First-principles data

[r2SCAN+rVV10] PdS0.5Se1.5 in Pbca, random alloy: ΔHf = -0.31 eV atom⁻¹
[r²SCAN] BaZr₀.₂Si₀.₈(PO₄)₂ in C2/m, no. 12, random-alloy phase: ΔHf = -2.87 eV atom⁻¹
[r2SCAN+U] Ti₀.₅Fe₁.₅O₃ in R3̄c, no. 167, random-alloy phase: ΔHf = -2.12 eV atom⁻¹
[r2SCAN+rVV10] Mg3ZnSe4 in P-43m: ΔHf = -1.28 eV atom⁻¹
[r2SCAN+rVV10] ThS₃ in P2₁/m, no. 11: ΔHf = -1.74 eV atom⁻¹
[r²SCAN] copper disulfide in Pnnm, no. 58: ΔHf = -0.19 eV atom⁻¹
[r²SCAN] V₁.₇₅Ta₀.₂₅O₅ in C2/c, no. 15, random-alloy phase: ΔHf = -2.50 eV atom⁻¹
[r2SCAN+rVV10] Pb0.5Sn0.5O in P4/nmm, random alloy: ΔHf = -1.36 eV atom⁻¹
[r2SCAN+U+rVV10] nickel selenite in C2/m, no. 12: ΔHf = -0.98 eV atom⁻¹; vs expt.: NiSeO3 (phase not stated): formation enthalpy -135.6 kcal/mol, or -1.176 eV/atom (298 K)
[r²SCAN] AlN₀.₀₃₁P₀.₉₆₉ in F4̄3m, no. 216, random-alloy phase: ΔHf = -0.75 eV atom⁻¹
[r2SCAN+rVV10] CsPbYO₃ in P2₁/m, no. 11: ΔHf = -2.42 eV atom⁻¹
[r²SCAN] SnB4O7 in Pmn21: ΔHf = -2.37 eV atom⁻¹
[r²SCAN] In₁.₅Sc₀.₅Ge₂O₇ in C2/m, no. 12, random-alloy phase: ΔHf = -2.07 eV atom⁻¹
[r²SCAN] Ca2LaMn2O7 in Cmcm: ΔHf = -2.90 eV atom⁻¹
[r²SCAN] CrPuO₃ in Pnma, no. 62: ΔHf = -3.00 eV atom⁻¹
[r2SCAN+rVV10] ruthenium monosulfide in P4/nmm, no. 129: ΔHf = -0.41 eV atom⁻¹
[r2SCAN+rVV10] Bi8Te9 in R-3m: ΔHf = -0.24 eV atom⁻¹; vs expt.: formation enthalpy -286.9 kJ/mol, or -0.1749 eV/atom (powder, 298 K, EMF of concentration cells)
[r²SCAN] HfCuGe₂ in P4/nmm, no. 129: ΔHf = -0.41 eV atom⁻¹
[r²SCAN] Ag3PSe4 in Pmn21: ΔHf = -0.16 eV atom⁻¹
[r2SCAN+U] BaMn₄O₈ in I4/m, no. 87: ΔHf = -2.14 eV atom⁻¹
[r²SCAN] Ni₀.₀₃₃Y₀.₉₆₇N in Fm3̄m, no. 225, random-alloy phase: ΔHf = -1.85 eV atom⁻¹
[r²SCAN] Sc₄C₅ in Pbam, no. 55: ΔHf = -0.55 eV atom⁻¹
[r2SCAN+rVV10] Tl₃SbBr₆ in P4₂/m, no. 84: ΔHf = -0.85 eV atom⁻¹
[r2SCAN+rVV10] KTl₂PaBr₈ in P2/m, no. 10: ΔHf = -1.39 eV atom⁻¹
[r²SCAN] Y₀.₅Gd₀.₅TaO₄ in C2/c, no. 15, random-alloy phase: ΔHf = -3.53 eV atom⁻¹
[r²SCAN] CaBe2Ge2-type UCo₂P₂: ΔHf = -0.89 eV atom⁻¹
[r2SCAN+rVV10] GaTaBr₆ in C2/m, no. 12: ΔHf = -0.90 eV atom⁻¹
[r2SCAN+U] nickel niobate in P4₂/mnm, no. 136: ΔHf = -2.62 eV atom⁻¹
[r²SCAN] Sc6IrTe2 in P-62m: ΔHf = -0.91 eV atom⁻¹
[r²SCAN] MnIr₀.₇₅Al₀.₂₅ in P4/mmm, no. 123, random-alloy phase: ΔHf = -0.50 eV atom⁻¹
[r²SCAN] Hf₃BN₂ in Immm, no. 71: ΔHf = -1.57 eV atom⁻¹
[r²SCAN] monoclinic Ga2S3 in Cc: ΔHf = -0.81 eV atom⁻¹; vs expt.: formation enthalpy -516 kJ/mol (298 K, thermochemical tables)